Formula & Space group & Theory & Formation energy [eV per atom] & measured \\
\hline
AlB2-type manganese diboride & P6/mmm, #191 & DFT (r2SCAN) & -0.34 & formation enthalpy -63.4 kJ/mol (at 298 K, by high-temperature solution calorimetry) \\
Zn$_4$SI$_6$ & R3, #146 & r2SCAN+rVV10 & -0.71 & - \\
Sc$_2$HfSe$_3$S & Amm2, #38 & r2SCAN+rVV10 & -1.85 & - \\
HfAuAl & Pnma, #62 & DFT (r2SCAN) & -0.59 & - \\
Li2HgCl2 & I4/mmm & r2SCAN+rVV10 & -1.61 & - \\
TiOF2 & P4mm & rev-vdW-DF2 & -3.32 & - \\
Pd$_2$SnPo & P$\bar{6}$m2, #187 & DFT (r2SCAN) & -0.38 & - \\
rock-salt AgBr & Fm-3m & r2SCAN+rVV10 & -0.44 & formation enthalpy -100.6 kJ/mol (rock-salt, 298 K) \\
SrCa$_2$I$_6$ & P312, #149 & r2SCAN+rVV10 & -1.84 & - \\
SrPdGe$_3$ & I4mm, #107 & DFT (r2SCAN) & -0.56 & - \\
Ho2Sb3Te & P4mm & r2SCAN+rVV10 & -0.99 & - \\
CaC2 & Immm & DFT (PBE) & 0.21 & CaC2 (C11, I4/mmm): formation enthalpy -59.8 kJ/mol, or -0.207 eV/atom (298 K) \\
K$_2$LuInSe$_4$ & R$\bar{3}$m, #166 & DFT (r2SCAN) & -1.52 & - \\
nitrosyl fluoroborate & Cm, #8 & optB86b-vdW & -1.97 & - \\
LaAl & Pm-3m & DFT (r2SCAN) & -0.38 & - \\
PbCu2O2 & C2/c & DFT (r2SCAN) & -0.79 & - \\